Computed values

formula, space group, system, theory, remark, E_vac − E_VBM [eV], experimental value
In₄NP₂As (112̄0) surface, "R3m, No. 160", 6.1 Å slab, DFT-LDA, -, 5.04, -
Nb₂HfO₆ (001) surface, "P4₂/mnm, No. 136", 4.5 Å slab, GGA-PBEsol, -, 4.72, -
CsKS, F-43m, "(110) surface, 13.7 Å film", RPBE, -, 2.54, -
LaYO₃, -, "thin film exposing the (010) face, roughly 8 angstroms thick, using the ordered phase's crystallographic axes, outermost lanthanum atoms replaced by scandium", WC, -, 4.74, -
ordered K₂Se₀.₅Te₀.₅ (112̄0) surface, "R3̄m, No. 166", 8.3 Å slab, HSE06@PBE, -, 4.31, -
SnPtSe₄ (110) surface, "Imma, No. 74", 5.4 Å slab, GGA-PBE, -, 5.29, -
ordered GeS₀.₅Se₀.₅, "P2₁/m, No. 11", "2D sheet, 1L", PBE0@PBE, -, 5.23, "GeS0.5Se0.5 (alloy, Pnma): ionisation energy 5.6 eV (XPS)"
MgCd₂Zn₃O₆ (101̄0) surface, "P31m, No. 157", 15.3 Å slab, r²SCAN, -, 5.82, -
ordered InTe₀.₅Se₀.₅, "P3m1, No. 156", "2D sheet, layer count 2", DFT-LDA, -, 5.38, -
SnGeSeTe, "Pmc2₁, No. 26", "2D sheet, layer count 2", GGA-PBE, doubtful, 4.18, -
rock salt ScN (110) surface, "Fm3̄m, No. 225", 12.7 Å slab, DFT-LDA, -, 3.60, -
W₂MoS₆, "Cm, No. 8", "2D sheet, layer count 2", rev-vdW-DF2, doubtful, 5.42, -
ZnSnSb2, I-42d, "(110) surface, 6.7 Å film", HSE, -, 4.92, -
BiSbSeTe₂, -, 2D sheet, PBE+rVV10L, -, 5.23, -
Li2AgAlN2, Pmn21, "(100) surface, 8.0 Å film", GGA-PBE, "doubtful: the cells may differ in a second way, such as a distortion that only some of them made, so their differences needn't come from the stated change", 3.51, -
Sn₃SSe₅, "P31m, No. 157", "2D sheet, layer count 2", r2SCAN+D3(BJ), doubtful, 6.45, -
InAlGa₂S₆ (010) surface, "Cm, No. 8", 7.4 Å slab, HSE06@PBE, -, 6.09, -
SnPtS₂Se₂, "Pm, No. 6", "2D sheet, 1L", PBE+D3(BJ), doubtful, 5.38, -
rutile TiO₂ (100) surface, -, 4.6 Å slab, r2SCAN+rVV10, -, 8.34, "TiO2 (P42/mnm): ionisation energy 7.57 eV (single crystal, (001) face, UPS work function plus XPS valence-band edge)"
Cd3ZnSe2Te2, P3m1, "(11-20) surface, 11.1 Å film", GGA-PBE, -, 5.39, -
Sc₂AlN₃ (001) surface, "I4/mmm, No. 139", 13.1 Å slab, RPBE, -, 2.68, -
Al6SbAs5, P31m, "(10-10) surface, 18.3 Å film", revPBE, -, 5.05, -
SnHgSe2, Cm, "sheet, 4 layers", r2SCAN+D3(BJ), doubtful, 5.64, -
SiO2, -, "(0001) film, about 7 Å thick, with Se for the outermost O", HSE06@PBE, -, 7.16, -
HfNF (110) surface, "F4̄3m, No. 216", 9.1 Å slab, GGA-PBEsol, -, 5.04, -
alpha-MgH2, P42/mnm, "(100) surface, 6.8 Å film", HSE06@PBE, -, 6.70, -
GeSi3C3Sn, P3m1, "(11-20) surface, 8.3 Å film", DFT-LDA, -, 4.66, -
ordered Sb₂Se₁.₅Te₁.₅, -, 2D sheet, PBE0@PBE, -, 5.53, -
Ga5As4Sb, Imm2, "(100) surface, 4.1 Å film", GGA-PBEsol, -, 5.17, -
NaCl-type BaSe (110) surface, -, 9.4 Å slab, GGA-PBE, -, 3.97, "BaSe (cubic, Fm-3m): ionisation energy 4.7 eV (298 K, photoelectric threshold)"
ordered Ga₀.₂Al₀.₈As (100) surface, "Imm2, No. 44", 4.1 Å slab, RPBE, -, 5.38, -
ordered MoTe₁.₅S₀.₅, "Cm, No. 8", "2D sheet, layer count 3", r2SCAN+rVV10, doubtful, 4.05, -